Within DD-r2SCANH with spin-orbit coupling, tetragonal Hg3Cd2Be5Te10 (I-42d) is found to have a calculated band gap E_g of 1.83 eV.

trigonal GaGe2Te (P-3m1) was studied in r2SCAN+rVV10, where its bulk modulus B equals 38 GPa.

Within DFT (r2SCAN), tetragonal Pb3O2(OH)2·H2O (P42/nmc) is found to have an electron effective mass for density of states calculations of 1.48 mₑ, a density of states effective mass of holes m_dh of 14.51 mₑ, an average effective mass of holes with the r²SCAN functional of 5.53 mₑ, a minimum energy separation to the next conduction band for states near the CBM of 0.00 eV, an electron effective mass in the lightest direction of 0.60 mₑ and a heaviest principal electron mass of 0.61 mₑ.

Within DFT (r2SCAN), LaNb3O9 (P63/m) is found to have a net magnetic moment μ of 0.00 μB/atom.

the orthorhombic AcSi(043) surface (Cmcm) was studied in r2SCAN+rVV10, where its surface energy per unit area equals 1.00 J/m2.

Within DFT (r2SCAN), the cubic Li2ZnF4(310) surface (Fd-3m) is found to have an IP of 7.94 eV.

Within DFT (r2SCAN), triclinic PdAl3F12 (P-1) is found to have a mean atomic volume of 11.0 Å^3/atom.

Within DFT (r2SCAN), La3NiInS7 (P63) is found to have a bulk modulus B of 56 GPa.

Within DFT (r2SCAN), trigonal Ta2CdC (P-3m1) is found to have a ΔH_f of -0.45 eV atom⁻¹.

Within DFT (r2SCAN), rhombohedral Hf2Zr4Pb2SnC4 (R3m) is found to have a modulus of rigidity (G) of 78 GPa and a Young's modulus (Y) of 189 GPa.

orthorhombic KCdVO4 (Cmcm) was studied in GW (G0W0 from r2SCAN), where its calculated band gap E_g equals 5.27 eV.

the cubic PtGeTe(110) surface (P213) was studied in DFT (r2SCAN), where its surface energy per unit area equals 1.04 J/m2.

Within a search for surface states (r2SCAN+rVV10), orthorhombic copper aluminium ditelluride (Pmc21) is found to have a calculated energy range of the band gap covered by surface states of 0.00 eV, a calculated extension of filled surface states into the gap from the valence band edge of 0.00 eV and a calculated energy depth to which empty surface states extend into the bandgap of 0.00 eV.

monoclinic MgZnGaS3Cl (P21/c) was studied in hybrid DFT (HSE06), where its net magnetic moment μ equals 0.00 μB/atom.

tetragonal La2EuO2 (I4/mmm) was studied in DFT (r2SCAN), where its bulk modulus B equals 31 GPa.

Within DFT (r2SCAN), cubic calcium scandium germanate (Ia-3d) is found to have a mean atomic volume of 12.2 Å^3/atom. Experimentally, Ca3Sc2Ge3O12 (Ia-3d) has a volume of 12.24 Å³/atom (diffraction).